DFT results

AgTaO3 (R-3c) was studied in HSE06, where its calculated band gap equals 3.18 eV.

Within PBE, pyrochlore Pb2Ta2O7 (Fd-3m) is found to have a calculated band gap of 1.64 eV.

CaSbBr (Fdd2) was studied in AM05, where its calculated band gap equals 0.00 eV.

InAlPSb (Pmm2) was studied in HSE06, where its calculated band gap equals 0.80 eV.

An ultrathin sheet of HfSSe was studied in HSE06, where its calculated band gap equals 1.42 eV.

Within AM05, Zn2C (Fm-3m) (remark: doubtful: so small a gap may close between the k-points) is found to have a calculated band gap of 0.03 eV.

CoNi3 (Cmmm) ((001) plane strained biaxially by +1%) was studied in r²SCAN, where its calculated band gap equals 0.00 eV.

Within LAK, NbSiC2 (P3m1) ((0001) plane strained biaxially by -1%) is found to have a calculated band gap of 0.00 eV.

Within HSEsol, CaHgGeSe3 (P-6) is found to have a calculated band gap of 1.14 eV.

demicheleite-(Cl) (BiSCl) (-4.5% strain along [010], no Poisson relaxation) was studied in HSE06@PBE, where its calculated band gap equals 2.50 eV. As measured, unstrained BiSCl (Pnma) has a band gap of 1.9 eV (powder).

Within LAK, ZrTiN2 (C2/m) (C2/m order) is found to have a calculated band gap of 0.00 eV.

CaTiO3 (P4mm) (cell parameters taken from PbTiO3) was studied in HSE06, where its calculated band gap equals 3.96 eV. Experimentally, unstrained CaTiO3 (Pnma) has a band gap of 3.5 eV (powder).

Within PBE0, SnSi5 (P3m1) is found to have a calculated band gap of 1.20 eV.

SnSiO4 (Cmmm) (+1% biaxial strain in the (010) plane, other dimensions held) was studied in GW (G0W0 from LDA), where its calculated band gap equals 3.93 eV.

Within B3LYP, brookite TiO2 (Pbca) is found to have a calculated band gap of 4.14 eV. Experiment gives TiO2 (Pbca) a band gap of 3.0 eV (brookite).

Li2Au3Cl6 (C2/m) was studied in PBEsol+D3(BJ), where its calculated band gap equals 0.00 eV.